Computed values

Formula, Space group, System, Functional, Remark, Work function [eV], measured
rhodium monosilicide (RhSi), No. 62, "(011)-oriented surface, outer planes as cut: Si2/Si2/Rh2/Rh2 at depths of 0.0/1.1/1.8/2.1 Å, axes: 5.6 × 3.1 × 6.4 Å", r2SCAN+rVV10//rev-vdW-DF2, not checked against measurements, 4.57, -
NiSi2, Fm-3m, (211) surface, optB88-vdW//rev-vdW-DF2, not checked against measurements, 5.01, NiSi2 (Fm-3m): work function = 5.03 eV
fcc Co(100), -, -, RPBE, -, 4.36, -
copper (Cu), No. 225, "(701)-oriented surface, stepped surface with (100) terraces, unreconstructed", RPBE on rescaled PBEsol geometries, not checked against measurements, 4.24, Cu (Fm-3m): work function = 4.5 eV (approximate)
Ta(110) with Cu in a quarter of its top layer, -, -, RPBE, the added element's arrangement is assumed, 4.19, -
platinum monosilicide (PtSi), No. 62, "(111)-oriented surface, outer planes as cut: Pt/Pt/Si/Pt at depths of 0.0/0.3/1.1/1.4 Å, axes: 5.7 × 3.6 × 6.0 Å", RPBE//rev-vdW-DF2, not checked against measurements, 4.74, PtSi (Pnma): work function = 4.97 eV
(111)-oriented Rh2Si surface, No. 62, "outer planes as cut: Si/Rh/Rh/Si at depths of 0.0/0.1/0.3/0.4 Å, axes: 5.5 × 3.9 × 7.4 Å", rev-vdW-DF2, not checked against measurements, 4.88, -
Mo(110) with Si in a quarter of its top layer, -, -, GGA-PBEsol, the added element's arrangement is assumed, 4.55, -
dipalladium silicide (Pd2Si), No. 189, "(10-11)-oriented surface, outer planes as cut: Pd/Pd/Pd/Pd at depths of 0.0/0.3/0.6/1.1 Å", optB88-vdW//rev-vdW-DF2, not checked against measurements, 4.89, Pd2Si (P-62m): work function = 5.1 eV
NbSi2, P6422, "(10-11) surface, outer planes as cut: Nb/NbSi/Si/Si at depths of 0.0/0.6/1.1/1.7 Å", optB88-vdW//rev-vdW-DF2, not checked against measurements, 3.73, NbSi2 (P6222): work function = 4.19 eV (298 K)
W(110) surface alloy with 25 at.% Mn in the outermost layer, -, -, GGA-PBEsol, the added element's arrangement is assumed, 4.80, -
dinickel silicide (Ni2Si), No. 62, "(111)-oriented surface, outer planes as cut: Ni/Ni/Ni/Ni at depths of 0.0/0.2/0.3/0.5 Å, axes: 5.0 × 3.7 × 7.0 Å", optB88-vdW//rev-vdW-DF2, not checked against measurements, 5.01, Ni2Si (Pnma): work function = 4.9 eV
Ru, P63/mmc, "(20-23) surface, unreconstructed, terrace ending in a close pair of planes, vicinal to (10-11), lowest-energy edge termination in PBEsol, whose least coordinated atom is Ru with 7 neighbours", LDA on rescaled PBEsol geometries, not checked against measurements, 5.08, "Ru (hexagonal close packed, P63/mmc): work function = 4.71 eV"
"TiN(111), with a full layer of O in the places of the next N", -, -, RPBE on r2SCAN+rVV10 geometries, an idealized termination, 5.39, -
nickel monoaluminide (NiAl), No. 221, "(100)-oriented surface, outer planes as cut: Ni/Al/Ni/Al at depths of 0.0/1.4/2.9/4.3 Å", RPBE//rev-vdW-DF2, not checked against measurements, 4.49, "NiAl (CsCl structure (B2), Pm-3m): work function = 4.81 eV ((110) face, photoemission low-energy cutoff)"
WSi2, I4/mmm, "(211) surface, outer planes as cut: W/Si/Si/W at depths of 0.0/0.5/0.9/1.4 Å, axes: 3.2 × 3.2 × 7.9 Å", RPBE//rev-vdW-DF2, not checked against measurements, 3.68, WSi2 (I4/mmm): work function = 4.62 eV